Experiment gives Li2AuSn (F-43m) at ambient pressure a volume of 16.68 Å³/atom (diffraction). PET-OMAD-S (machine-learned potential) gives Li2AuSn (F-43m) (at 8 GPa) a cell volume per atom of 15.1 Å3/atom.
PET-MAD-S 1.6 (machine-learned potential) gives CsCl-type AgSc (remark: without LO-TO splitting) a highest Γ-point phonon frequency of 162 cm⁻¹.
DFT (PBEsol) gives MoNTa (P3m1, #156) a theoretical E_gap of 0.00 eV.
In experiments on unstrained NSc (rock salt, Fm-3m), the band gap is 1.2 eV (ARPES). r2SCAN meta-GGA gives NSc (Fm-3m, #225) (lattice parameters set to TiN values) a theoretical E_gap of 0.00 eV.
In the lab, unstrained LaS (cubic, Fm-3m) shows a density of 5.61 g/cm³ (298 K). DFT (PBEsol) gives rock-salt LaS (Fm-3m, #225) ((001) biaxial strain, ε = -1.6%) a calculated density of 5.974 g/cm3, an avg. NN distance rNN of 2.856 Å, a minimum distance from S to its nearest neighbors of 2.856 Å, a maximum first-shell bond length around sulfur of 2.912 Å and a lattice strain perpendicular to the (001) planes of 0.328 %.
As measured, PSc (Fm-3m) at ambient pressure has a volume of 18.74 Å³/atom (diffraction). DFT (PBE) predicts that rock-salt PSc (Fm-3m, #225) (at a pressure of 16 GPa) has a cell volume per atom of 16.5 Å3/atom.
In the lab, ClK (rocksalt, Fm-3m) at ambient pressure shows a bulk modulus of 17.4 GPa (293 K). DFT (PBEsol) predicts that ClK (at a pressure of 4 GPa) has a B0 of 37 GPa.
Measurements on unstrained CSi (β (cubic, diamond-type), F-43m) find a band gap of 2.2 eV. HSE06@PBE gives 3C-CSi (F-43m, #216) ((110) biaxial strain, ε = +3%) a theoretical E_gap of 2.04 eV.
GW (G₀W₀@PBE) gives GePtZr (F-43m, #216) ((111) biaxial strain, ε = -1%) a theoretical direct band gap of 2.375 eV.
In experiments on ZnTiO3 (R-3), the density is 5.12 g/cm³ (298 K) and a = 5.08, c = 13.933 Å (ilmenite). DFT (PBEsol) predicts that ilmenite-type ZnTiO3 (R-3) has a calculated density of 5.218 g/cm3, an avg. NN distance rNN of 1.902 Å, a lattice parameter a of 5.068 Å, a lattice parameter c of 13.84 Å and a mean distance between the zinc site and the 6 closest atoms of 2.120 Å.
WC gives As2CaZn2 (P-3m1, #164) (at a pressure of 6 GPa) a CBM effective mass of 0.29 mₑ.
When unstrained BN (cubic, F-43m) is measured, the band gap is 6.4 eV. GW (G₀W₀@PBE) predicts that BN (F-43m) (+1% biaxial strain in the (111) plane, other dimensions held) has a theoretical E_gap of 6.01 eV.
DFT-LDA predicts that Ba2BrN (C2/m, #12) has a theoretical E_gap of 0.90 eV.
PET-OMAD-S (machine-learned potential) predicts that delafossite CuInO2 (R-3m) (at 3 GPa) has a mean κ_lat (T = 300 K) of 13.60 W/(m K), a lattice contribution to the thermal conductivity normal to the c axis at room temperature of 12.03 W/(m K), a κph ∥ c at room temperature of 16.75 W/(m K) and a directionally averaged lattice thermal conductivity at room temperature without isotope scattering of 13.75 W/(m K).
Measurements on CdSe (P63mc) find a band gap of 1.74 eV (hexagonal). HSE06 hybrid DFT gives wurtzite CdSe a theoretical E_gap of 1.31 eV.
HSE06 hybrid DFT gives Al2AsP (P-4m2, #115) a theoretical direct band gap of 2.142 eV.
PET-MAD-S 1.6 (machine-learned potential) predicts that MoN2V (Imm2, #44) has a shear modulus (VRH average) of 182.6 GPa, a VRH Young's modulus of 449.3 GPa, a ν (Hill average) of 0.231, a polycrystalline longitudinal sound velocity of 8.184 km s⁻¹, a vt (polycrystal) of 4.843 km s⁻¹ and an elastic Debye temperature θD of 758.7 K.
Experimentally, AlCu (C2/m) has a formation enthalpy of -9.8 kcal/mol (298 K). SevenNet-0 (machine-learned potential) gives AlCu (Pmma) a ΔHf of -0.22 eV atom⁻¹.
As measured, unstrained Sn (α, Fd-3m) has a density of 5.76 g/cm³ (293 K). r2SCAN meta-GGA predicts that alpha-Sn (Fd-3m, #227) ((001) biaxial strain, ε = -2%) has a calculated density of 5.689 g/cm3, an avg. NN distance rNN of 2.824 Å, a minimum distance from Sn to its nearest neighbors of 2.824 Å, a maximum first-shell bond length around tin of 2.824 Å and a lattice strain perpendicular to the (001) planes of 1.868 %.
r2SCAN meta-GGA predicts that C2HfTi (P4/mmm, #123) has an electron-phonon resistivity at 300 K of 18.4 micro-ohm cm.
r2SCAN meta-GGA gives Zr2MoC (P63/mmc) a density of states within about 0.2 eV of the Fermi energy of 0.985 states/eV per atom.
HSE06@PBE predicts that K2S (Fm-3m) has a theoretical E_gap of 3.39 eV.
DFT (PBEsol) gives Mo2N2TaW (P4mm, #99) a ΔHf of -0.57 eV atom⁻¹.
DFT (PBEsol) gives Ga2NP (P3m1, #156) a cell volume per atom of 15.5 Å3/atom.
DFT (PBE) gives CN2Ti2V (I4/mmm, #139) a density of states within about 0.2 eV of the Fermi energy of 0.401 states/eV per atom.
DFT (PBE) predicts that cubic perovskite BRh3Sc has a density of states within about 0.2 eV of the Fermi energy of 0.676 states/eV per atom.
r2SCAN meta-GGA predicts that In2N4ScY (R-3m, #166) has a cell volume per atom of 12.8 Å3/atom.
PET-OMAD-S (machine-learned potential) gives CdMg5 (P-62m, #189) a cell volume per atom of 21.5 Å3/atom.
PBE+SOC predicts that fluorite-type LaH2 (Fm-3m) (+1% biaxial strain in the (001) plane) has a density of states within about 0.2 eV of the Fermi energy of 0.322 states/eV per atom and a mean magnitude of the group velocity on the Fermi surface of 5.024 10⁵ m/s.
DFT (PBE) predicts that AgO2Rh (R-3m, #166) has a cell volume per atom of 12.7 Å3/atom.
r2SCAN meta-GGA gives cubic antiperovskite AuK3O (ε_biax = -1.5% in the (001) plane, all other strains zero) (remark: doubtful) a mh* (harmonic average over directions) of 1.939 mₑ.
DFT (PBEsol) gives C2NbSi (P3m1, #156) a C33 of 368.5 GPa, a C44 of 58.10 GPa, a free-carrier plasma energy averaged over all directions of 4.109 eV, an ab-plane unscreened plasma frequency of 3.867 eV, a ħω_p,c of 4.556 eV and a product of resistivity and electron mean free path, averaged over directions of 10.26 10⁻¹⁶ Ω m².